Computed values

Within r2SCANh, trigonal magnesium phosphide (Mg3P2) (P-3m1, No. 164) is found to have a formation energy of -0.80 eV/atom. In the lab, Mg3P2 (Ia-3) shows a formation enthalpy of -464.42 kJ/mol (298 K). Within r2SCAN meta-GGA, L10 FeNi (P4/mmm) is found to have a mean atomic volume of 11.2 A^3/atom. In experiments on it, the volume is 11.49 Å³/atom (diffraction).